Formula & Symmetry & Case & Functional & Remark & Result & measured \\
\hline
monoclinic Na$_{2}$Ag$_{3}$Cl$_{5}$ & #12 & (010) surface, 3.9 Å thick film & GGA-PBEsol & - & electron affinity (EA) 3.0 eV & - \\
orthorhombic Mg$_{6}$SiGe$_{2}$ & #71 & (001) surface, 20.2 Å thick film & r²SCAN & doubtful: it includes the strain energy of another functional's geometry & surface energy per unit area 0.9 J m-2 & - \\
orthorhombic ordered GeS$_{0.5}$Se$_{0.5}$ & #26 & two-dimensional structure, 3-layer & optB88-vdW & doubtful & E$_{vac}$ − E$_{VBM}$ 4.7 eV & GeS0.5Se0.5 (alloy, Pnma): ionisation energy = 5.6 eV (XPS) \\
orthorhombic NbW$_{2}$Si$_{6}$ & #21 & $\mathrm{V_{Si}}^{0}$ defect (next to 3 Nb, 5 Si and 2 W), supercell size: 36 atoms, reference: pure elements & GGA-PBEsol & - & formation energy E$_{f}$ 2.0 eV & - \\
cubic strontium titanate & - & $\mathrm{Mg_{Sr}}$ defect, 1 out of 8 & PET-MAD-S 1.6 (machine-learned potential) & - & substitutional energy 3.5 eV & - \\
orthorhombic Fe$_{3}$Ni$_{2}$ & #71 & (001) surface, 13.3 Å thick film & GGA-PBE & - & calculated band gap 0.0 eV & - \\
HfS$_{2}$ (hafnium disulfide) & - & two-dimensional structure & GGA-PBE & - & calculated band gap 1.4 eV & - \\
Al$_{2}$In$_{4}$Te$_{3}$Se$_{3}$ & - & two-dimensional structure & r²SCAN & - & ΔE$_{f}$ -0.6 eV atom⁻¹ & - \\
cubic C (carbon) & #227 & (111) surface, H-terminated 16.4 Å slab & MACE-MPA-0+D3(BJ) (machine-learned potential) & - & surface energy γ relative to the bulk crystal and gas-phase H$_{2}$ -1.577 J m-2 & - \\
cubic YB$_{12}$ (yttrium dodecaboride) & #225 & (001) surface, 11.2 Å thick film & GGA-PBEsol & - & surface energy per unit area 3.9 J m-2 & - \\
tetragonal barium peroxide & - & (001) surface, 10.1 Å thick film & optB86b-vdW & - & calculated band gap 2.5 eV & - \\
monoclinic Sb$_{2}$SeTe$_{2}$ & #12 & (010) surface, 4.2 Å thick film & GGA-PBEsol & - & E$_{vac}$ − E$_{VBM}$ 4.8 eV & - \\